{"compound": "fluorite-type cobalt disilicide", "system": "-2% uniaxial strain parallel to [001]", "method": "PET-OMat-S (machine-learned potential)", "energy relative to the unstrained structure [meV/atom]": 3.049, "uniaxial stress σ (positive in tension) [GPa]": -3.830}
{"compound": "rock-salt ZrC", "space_group": "Fm-3m", "lab value": "shear modulus 166 GPa (isotropic average), Young's modulus 395 GPa (298 K), C11 470 GPa (roughly, at room temperature, from phonon dispersion curves), C12 98.7 GPa (single crystal, 298 K, carbon-deficient, ZrC0.89 to ZrC0.94)", "method": "DFT-PBEsol", "density of states within about 0.2 eV of the Fermi energy [states/eV per atom]": 0.153, "Fermi velocity averaged over the Fermi surface [10⁵ m/s]": 5.635, "Voigt–Reuss–Hill shear modulus [GPa]": 172.0, "E_Hill [GPa]": 415.4, "C11 [GPa]": 499.8, "C12 [GPa]": 105.2}
{"compound": "TaSbS2", "space_group": "P-6m2", "method": "DFT-PBE", "remark": "doubtful", "Fermi velocity averaged over the Fermi surface [10⁵ m/s]": 7.203}
{"compound": "niobium monoxide (NbO)", "space_group": "No. 221", "system": "under 6 GPa", "lab value": "NbO (Pm-3m) at ambient pressure: density 7.3 g/cm³ (X-ray); NbO (cubic, Pm-3m) at ambient pressure: a = 4.211 Å", "method": "DFT-PBEsol", "cell parameter a [Å]": 4.158, "crystal density [g/cc]": 7.546, "mean NN distance [Å]": 2.079, "d_min(O–first shell) [Å]": 2.079, "d_max from O to its first coordination shell [Å]": 2.079, "volume change [%]": -2.152}